Calculated properties

[PBEsol] UFe2SiC (Cmcm, no. 63): ΔHf = -0.41 eV per atom
[r²SCAN+U] Li2Ni2MnO5 (C2/m, no. 12): ΔHf = -1.78 eV per atom
[vdW-DF3-opt2] niobium ditelluride (C2/m, no. 12): ΔHf = -0.44 eV per atom
[HSE06] lead monoxide (Fm-3m, no. 225): ΔHf = -0.75 eV per atom; vs experimental value: PbO (phase not stated): formation enthalpy = -217.86 kJ/mol (298 K)
[r²SCAN+rVV10] Y3Ru2Ge3 (Cmcm): ΔHf = -0.86 eV per atom
[r2SCAN] molybdic oxide (Pc, no. 7): ΔHf = -2.06 eV per atom; vs experimental value: MoO3 (Pnma): formation enthalpy = -745.3 kJ/mol (298 K, Kubaschewski thermochemical tables)
[HSE06+D3] β-HgS (F-43m): ΔHf = -0.24 eV per atom; vs experimental value: formation enthalpy = -0.278 eV/atom (black, cubic)
[r²SCAN+rVV10] MgSb2I2 (R-3m): ΔHf = -0.69 eV per atom
[r²SCAN+rVV10] Sc3AuHg2N2 (P-3m1): ΔHf = -1.23 eV per atom
[r2SCAN] Cs2LiVS4 (Fddd, no. 70): ΔHf = -1.42 eV per atom
[PBEsol] MoO3·H2O (P2_1, no. 4): ΔHf = -1.60 eV per atom; vs experimental value: H2MoO4 (P-1): formation enthalpy = -1046 kJ/mol (white form)
[r2SCAN] Pa3Sb4 (I-43d, no. 220): ΔHf = -0.66 eV per atom
[r2SCAN] tricesium phosphate (Pmmn, no. 59): ΔHf = -2.33 eV per atom; vs experimental value: Cs3PO4 (Pnma): formation enthalpy = -1909 kJ/mol (298 K)
[r2SCAN] alpha-Bi2O2(SeO3): ΔHf = -1.20 eV per atom; vs experimental value: formation enthalpy = -959.49 kJ/mol (298.15 K, determinations scatter widely, none recommended, calorimetry)
[r²SCAN+rVV10] RbHg2SbBr2 (Amm2, no. 38): ΔHf = -0.74 eV per atom
[r²SCAN+rVV10] CoSe2Cl2 (P2/m, no. 10): ΔHf = -0.53 eV per atom